Ca2CuFeO3Se (P4/nmm): calculated and measured properties

Lattice constant c
- calculated, DFT (PBEsol): 15.16 Å
- experiment: 15.299 Å (powder XRD)

Lattice constant a
- calculated, DFT (PBEsol): 3.796 Å
- experiment: 3.86 Å (powder XRD)